Simulation summary

[PBEsol] rhombohedral NiFe3Si4 [R3]: lattice constant a = 6.229 Å, lattice constant c = 7.714 Å, density = 6.507 g/cm³, mean distance to the nearest neighbour = 2.279 Å
[OFR2] monoclinic Sn4Ag2Pd [C2/m]: volume = 21.9 Å³ per atom
[PBEsol] YFeC2 [Amm2]: volume = 11.8 Å³ per atom
[SevenNet-0 (machine-learned potential)] monoclinic Cu4PbSrO6 [C2/m], -1.5% uniaxial strain parallel to [100]: volume = 13.7 Å³ per atom
[MACE-MPA-0 (machine-learned potential)] Ag3Cd2AsO6 [C2/m] (remark: without LO-TO splitting): highest zone-center phonon = 582 cm⁻¹
[LDA] Ba2SrCdTe4 [P2/m]: formation energy = -1.41 eV per atom
[PBEsol] orthorhombic GaYSc3N5 [Imm2] (remark: doubtful): electron effective mass = 0.25 electron masses
[r2SCAN] cubic SnTa3 [Pm-3n]: volume = 18.6 Å³ per atom; vs experiment: volume 18.36 Å³/atom (diffraction)
[SCAN+rVV10] tetragonal YGe2 [I4_1/amd], under biaxial strain of -1% in the (001) plane: density of states within about 0.2 eV of the Fermi level = 0.340 states/eV per atom
[MACE-MPA-0 (machine-learned potential)] orthorhombic HgMn5 [Cmmm]: bulk modulus = 109 GPa
[r2SCAN] monoclinic CuBSSe [Cc], under biaxial strain of -0.8% in the (100) plane: volume = 15.2 Å³ per atom
[vdW-DF-C09] orthorhombic NiSi2P3 [Imm2], +1.5% uniaxial strain parallel to [001]: density of states within about 0.2 eV of the Fermi level = 0.219 states/eV per atom
[r2SCAN] monoclinic Ca4SbBr5 [C2/m], +1.5% uniaxial strain parallel to [010]: volume = 33.8 Å³ per atom
[PET-OMat-S (machine-learned potential)] orthorhombic Ni5Co4Mn3 [Pmm2]: lowest optical phonon at the zone centre (negative if imaginary) = 110.3 cm⁻¹
[PBEsol] Pt2Ge2TeSe [P21], +2% uniaxial strain along [010], other dimensions held (remark: doubtful: the gap is so narrow that the bands may be crossed or inverted): calculated band gap = 0.07 eV
[SevenNet-l3i5 (machine-learned potential)] BaCaMo2O8 [I-4]: elastic constant C44 = 17.63 GPa, Poisson's ratio (Hill average) = 0.344, longitudinal speed of sound in a polycrystal = 4.519 km/s, transverse speed of sound in a polycrystal = 2.206 km/s, elastic Debye temperature = 295.4 K
[PBEsol] trigonal Sc2LuYO6 [P-3m1]: calculated smallest direct gap = 3.084 eV
[PBEsol] rhombohedral In2O3: calculated smallest direct gap = 1.142 eV; vs experiment: In2O3 (Ia-3): optical gap 3.75 eV (direct, undoped)
[PBEsol+DMFT] hexagonal V2CO [P6_3/mmc], under +2.4% shear between [0001] and [1-100]: largest lasting moment of a d shell in the paramagnet = 0.197 μB, largest instantaneous moment of a d shell = 1.765 μB, mass enhancement of the quasiparticles = 1.336
[PBEsol+SOC] monoclinic AgP2VS6 [P2/c]: magnetic moment = 0.20 μB per atom
[M06-SX] cubic CdCu7 [Fm-3m], pressurized to 20 GPa: density of states within about 0.2 eV of the Fermi level = 0.196 states/eV per atom
[PET-OMat-S (machine-learned potential)] hexagonal PdNiSrSi [P6_3mc]: lowest optical phonon at the zone centre (negative if imaginary) = 40.96 cm⁻¹
[r2SCAN+rVV10] orthorhombic VNb2TaN4 [Pmm2], under biaxial strain of +2% in the (001) plane: energy relative to the unstrained cell = 18.79 meV/atom, mean in-plane stress, positive in tension = 14.41 GPa
[SCAN] rhombohedral Cu8SF6 [R-3] (remark: doubtful: the gap is so narrow that the bands may be crossed or inverted): calculated band gap = 0.14 eV
[WC] cubic Li4HF3 [Pm-3m], +1.5% uniaxial strain parallel to [111]: electron effective mass = 1.19 electron masses
[r2SCAN+rVV10] tetragonal Ni9Fe2Si [P4/mmm]: formation energy = -0.22 eV per atom
[r2SCAN] Ca3NdPd4 [P4/mmm]: volume = 22.1 Å³ per atom
[PBEsol] KBaAs [P-62m]: calculated band gap = 0.49 eV
[MS2] K3SeO4F [P-43m] (remark: doubtful: it includes the strain energy of another functional's geometry): formation energy = -1.71 eV per atom
[SevenNet-0+D3(BJ) (machine-learned potential)] Cs2K2Zn4Sb3P [Cm], +1.6% uniaxial strain along [001]: energy relative to the unstrained cell = 1.006 meV/atom, uniaxial stress, positive in tension = 0.668 GPa
[PET-OMat-S (machine-learned potential)] tetragonal Cu2IrCoHf2Sc2 [P-4m2]: formation energy = -0.47 eV per atom
[BLYP] cubic InAgAuCo [F-43m] (remark: not the ground state): magnetic moment = 0.35 μB per atom